InP3O9 (space group Cc), -1% biaxial strain in the (001) plane by GGA-PBE -> volume 13.7 Å³/atom; vs experiment: unstrained InP3O9 (Cc): volume = 13.12 Å³/atom (diffraction)
Sn6Cu5Au (space group P-3m1), at 8 gigapascals by GGA-PBEsol -> volume 17.7 Å³/atom
TiHf2C2N (space group P-3m1) by GGA-PBEsol -> volume 11.2 Å³/atom
Ag3LiBr4 (space group C2/m) by GFN1-xTB (tight binding) -> volume 23.5 Å³/atom
SnSi2 (space group I4/mmm) by r²SCAN -> volume 19.6 Å³/atom
HfSn2GeP4 (space group Cm) by r²SCAN -> volume 26.3 Å³/atom
ordered Cd0.25Mg0.75S0.625Se0.375 (space group P3m1), biaxial ε∥ = +3%, (0001) plane by PET-OMAD-S+D3(BJ) (machine-learned potential) -> volume 24.3 Å³/atom
ordered SrZr0.5Ti0.5O3 (space group I4/m), biaxial ε∥ = +3%, (110) plane by GGA-PBE -> volume 13.7 Å³/atom
rutile-type calcium bromide, at 1 gigapascals by GGA-PBE -> volume 33.3 Å³/atom; vs experiment: CaBr2 (Pnnm) at ambient pressure: volume = 32.74 Å³/atom (diffraction)
Ti3NiLa2O10 (space group I-4m2), biaxial ε∥ = -1.5%, (110) plane by SevenNet-0 (machine-learned potential) -> volume 12.2 Å³/atom
ordered Li0.5Na0.5CoO2 (space group C2/m) by RPBE -> volume 9.3 Å³/atom
θ-Al2O3 (space group C2/m), +4.5% uniaxial strain along [010] by PET-OMAD-S+D3(BJ) (machine-learned potential) -> volume 9.5 Å³/atom; vs experiment: unstrained Al2O3 (C2/m): volume = 9.37 Å³/atom (diffraction)
ordered Rb0.5K0.5PbI3 (space group P4/mmm) by GGA-PBE -> volume 52.6 Å³/atom
monoclinic Ni4B3, biaxial ε∥ = +2%, (100) plane by vdW-DF-C09 -> volume 8.6 Å³/atom; vs experiment: unstrained Ni4B3 (C2/c): volume = 8.52 Å³/atom (diffraction)
cubic MoBaO3 by GGA-PBE -> volume 13.5 Å³/atom
MgZnO2 (space group R-3m), -1.5% biaxial strain in the (0001) plane by SevenNet-0 (machine-learned potential) -> volume 9.7 Å³/atom
tetragonal germanium dioxide by GGA-PBE -> volume 9.9 Å³/atom; vs experiment: volume = 9.20 Å³/atom (diffraction)
MnHfPb2O6 (space group P4mm) by PBE+U -> volume 13.2 Å³/atom
ordered PbHf0.5Zr0.5O3 (space group I4mm) by GGA-PBEsol -> volume 14.3 Å³/atom
Nb2CN (space group P4/mmm) by r²SCAN -> volume 11.2 Å³/atom
Si2GeO6 (space group C2), -1% uniaxial strain along [010] by SevenNet-0 (machine-learned potential) -> volume 13.6 Å³/atom
ordered BaZr0.5Ti0.5O3 (space group Fm-3m), biaxial ε∥ = +0.5%, (001) plane by LDA -> volume 13.3 Å³/atom
Pb2O3 (lead sesquioxide) (space group Cmcm), under uniaxial strain of +1% in the [100] direction by PET-MAD-S 1.6 (machine-learned potential) -> volume 15.5 Å³/atom; vs experiment: unstrained Pb2O3 (P21/c): volume = 15.28 Å³/atom (diffraction)
SbB7N8 (space group Cm), -0.75% uniaxial strain along [010] by PBE+D3(BJ) -> volume 11.3 Å³/atom